With DFT-r2SCAN, we obtain for a (331)-oriented Pt2Pr surface (Fd-3m) an E_surf of 1.47 J m-2.
With r²SCAN+rVV10, we obtain for Rb2Ge2SiO7 (P21) a net spin moment of 0.00 Bohr magnetons per atom.
With DFT-r2SCAN, we obtain for AlB2-type Ni2Th a spin polarization of the current (negative for minority spin) of 0.00 %, a minimum plasma frequency over all directions of 4.53 eV, a maximum directional plasma frequency ω_p,max of 4.79 eV, a resistivity × mean free path (ρλ) of 9.4 10⁻¹⁶ Ω m², a ρλ figure of merit along the optimum axis of 9.4 10⁻¹⁶ Ω m² and a worst-axis ρλ product of 9.4 10⁻¹⁶ Ω m².
With r²SCAN+rVV10, we obtain for Rh2Pt2La7KTe6 (P-3m1) a mass per unit volume of 7.17 g/cm^3, an E_compound − E_competing phases of 35 meV/atom, a cohesive energy of the solid of 5.35 eV atom⁻¹ and a total DOS at the Fermi energy of 0.52 per eV per atom.
Calculations on Ta4RePt2 (P21/m) with DFT-r2SCAN yield a mass per unit volume of 18.55 g/cm^3, an E_compound − E_competing phases of 139 meV/atom, a cohesive energy of the solid of 7.68 eV atom⁻¹ and a total DOS at the Fermi energy of 0.68 per eV per atom.
Calculations on Rb2BiSbTe4 (R-3m) with r²SCAN+rVV10 yield a volume per atom of 37.5 Å³/atom.
Calculations on the (011) surface of orthorhombic Cu2GeSe3 (Imm2) with DFT-r2SCAN yield an E_surf of 0.40 J m-2.
With DFT-HSE06, we obtain for lanthanum niobate (P2/c) a computed band gap of 4.94 eV. Measurements on LaNbO4 (C2/c) find an optical gap of 4.35 eV (from a fit that allows for excitons, at an unstated temperature, by diffuse reflectance, on a powder).
With DFT-r2SCAN, we obtain for CuPt2Zr (Pmmn) a mass per unit volume of 14.40 g/cm^3, an E_compound − E_competing phases of -24 meV/atom, a cohesive energy of the solid of 6.12 eV atom⁻¹ and a total DOS at the Fermi energy of 0.35 per eV per atom.
Calculations on a (011)-oriented Al5Ni2Ge surface (P21/m) (ISPIN = 1) with DFT-r2SCAN yield an electron work function of 4.46 eV.
With r²SCAN+rVV10, we obtain for Sr2YS3 (P-3m1) a computed band gap of 0.00 eV.
With DFT-r2SCAN, we obtain for a (001)-oriented Au7Cu11Si2 surface (P1) an E_surf of 1.20 J m-2.
Calculations on ZnDyCsSe3 (Cmcm) with DFT-HSE06 (remark: 4f levels left out) yield a computed band gap of 3.01 eV.
With G0W0 with spin-orbit coupling, we obtain for Al2GeS4 (P-3m1) a computed band gap of 2.34 eV.
With HSE06+D3, we obtain for Bi2SeS2 (R-3m) a volume per atom of 25.8 Å³/atom.
Calculations on beta-germanium monotelluride with rev-vdW-DF2 yield a net spin moment of 0.00 Bohr magnetons per atom.